Computed values

At the PBE level, YScInN3 (yttrium scandium indium nitride) (P3m1) (-1.5% equibiaxial strain in (0001)) (remark: without LO-TO splitting) shows a highest zone-center phonon frequency of 590 cm⁻¹.
According to r2SCAN, Ca2NiWO6 (calcium nickel tungsten oxide) (I4/m) has a volume of 11.5 Å³ per atom. As measured, Ca2NiWO6 (P21/c) has a volume of 11.50 Å³/atom (diffraction).
According to MACE-MPA-0 (machine-learned potential), ordered Mg0.5Zn0.5Se (Pmc2_1) (remark: without LO-TO splitting) has a highest zone-center phonon frequency of 267 cm⁻¹.
At the PBE+D3(BJ) level, aluminium chloride (AlCl3) (C2/m) (uniaxial [010] strain of +1%) (remark: without LO-TO splitting) shows a highest zone-center phonon frequency of 439 cm⁻¹.
According to MACE-MPA-0 (machine-learned potential), ordered Cd0.25Zn0.75S (P3m1) has a lowest optical phonon at the zone centre (negative if imaginary) of 40.00 cm⁻¹.
At the PBE level, BaCu2PBr (I4mm) (+3% biaxial strain in the (001) plane, other dimensions held) shows an energy relative to the unstrained cell of 11.36 meV/atom and a mean in-plane stress, positive in tension of 2.493 GPa.
According to MEAM (force field), the Mn-Fe-Co-Ni compound MnFeCo3Ni3 (P-4m2) (-1% equibiaxial strain in (001)) has an energy relative to the unstrained cell of 1.818 meV/atom and a mean in-plane stress, positive in tension of -2.634 GPa.
According to PBEsol, the Ni-Cu-Al compound NiCu2Al (R-3m) (uniaxial [0001] strain of +1.5%) has a mean transverse strain of -0.387 %.
At the HSE06 level, CsCl-type rubidium chloride (+3% equibiaxial strain in (111)) shows a computed band gap of 5.93 eV. Experimentally, unstrained RbCl (Fm-3m) has a band gap of 8.29 eV.
At the GW (G0W0 from PBE) level, Cu2InAlO4 (copper indium aluminum oxide) (P-3m1) (+2% equibiaxial strain in (10-10)) shows a computed band gap of 1.57 eV.
According to revPBE, delafossite copper indium oxide (R-3m) (+2% equibiaxial strain in (0001)) has an energy relative to the unstrained cell of 5.843 meV/atom and a mean in-plane stress, positive in tension of 3.005 GPa.
According to MS2, Li2PbPAs (P4mm) has a density of states within about 0.2 eV of the Fermi level of 0.398 states/eV per atom.
At the PBE level, GaAlNAs (Pmm2) shows a density of states within about 0.2 eV of the Fermi level of 0.162 states/eV per atom and a mean Fermi velocity of 4.706 10⁵ m/s.
According to PBEsol, the Co-Fe-In compound Co2FeIn (P4/mmm) has a mean Fermi velocity of 4.756 10⁵ m/s and a largest spin moment on one atom of 2.755 μB.
According to revPBE, Mg3CdZn2Se6 (P3m1) (remark: doubtful: it includes the strain energy of another functional's geometry) has a formation energy of -0.93 eV per atom.
At the LDA level, theta-CuGa2 ((001) biaxial strain, ε_∥ = +4.5%, ε_⊥ = 0) shows a mean distance to the nearest neighbour of 2.552 Å, a shortest distance from Ga to its first shell of neighbours of 2.534 Å and a longest distance from Ga to its first shell of neighbours of 2.915 Å.
According to PBEsol, Ge2Si9C (P3m1) (-0.8% biaxial strain in the (0001) plane) has a strain normal to the (0001) plane of 0.309 %.
At the vdW-DF-C09 level, Ba2ZrPbO6 (P4/mmm) (+1% biaxial strain in the (110) plane) (remark: doubtful) shows a hole mass (harmonic mean over directions) of 1.183 m_e.
According to PBE+U, NaFe2F6 (sodium iron fluoride) (P4_2/mnm) has a net magnetic moment of 0.00 μB per atom.
According to LDA, WMoSe3Te (P3m1) (-1.2% equibiaxial strain in (0001)) has a hole mass (harmonic mean over directions) of 1.505 m_e.
According to PET-MAD-S 1.6 (machine-learned potential), the Pt-Sn compound PtSn4 (Ccce) has a volume of 24.0 Å³ per atom. Measurements on PtSn4 (Ccce) find a volume of 23.39 Å³/atom (diffraction).
According to PET-OMat-S (machine-learned potential), PtPdNi2Ge4 (platinum palladium nickel germanide) (Pm) has a shear modulus (Hill average) of 47.48 GPa, a Young's modulus (Hill average) of 126.9 GPa, a Poisson's ratio (Hill average) of 0.336, a longitudinal speed of sound in a polycrystal of 4.463 km/s, a transverse speed of sound in a polycrystal of 2.219 km/s and an elastic Debye temperature of 298.8 K.
At the PBEsol level, WMoSi4 (P4/mmm) (-1% uniaxial strain along [110]) shows a mean transverse strain of 0.137 %.
At the PBE level, Y2TaAsO8 (Cm) shows a mean electron effective mass of 1.46 electron masses.
According to GFN1-xTB (tight binding), InGaAl5As7 (indium gallium aluminum arsenide) (Cm) (uniaxial [010] strain of +2%) has a volume of 22.6 Å³ per atom.
According to PBEsol, Li2TaO2 (lithium tantalum oxide) (C2/m) has a volume of 9.0 Å³ per atom.
At the PET-OMAD-S (machine-learned potential) level, the Nb-Al compound NbAl5 (P6_322) shows a bulk modulus of 103 GPa.
At the LDA level, NaLi5P2 (P3m1) (remark: without LO-TO splitting) shows a highest zone-center phonon frequency of 480 cm⁻¹.
At the HSE06@PBE level, HfSi3O8 (Fmm2) (under 1.5 GPa pressure) shows a computed smallest direct gap of 6.567 eV.
According to PBE, Ga4Al3P7 (gallium aluminum phosphide) (R3m) (-1% equibiaxial strain in (0001)) has a computed smallest direct gap of 1.857 eV.
According to GFN1-xTB (tight binding), AlB3N2P2 (P3m1) (under 1 GPa pressure) has a density of states within about 0.2 eV of the Fermi level of 0.110 states/eV per atom.
According to PBE, cubic sodium selenoantimonate (+2.4% equibiaxial strain in (001)) (remark: doubtful) has a lowest optical phonon at the zone centre (negative if imaginary) of 26.95 cm⁻¹, a mean electronic relative permittivity of 5.859 and a long-wavelength refractive index (mean over directions) of 2.421.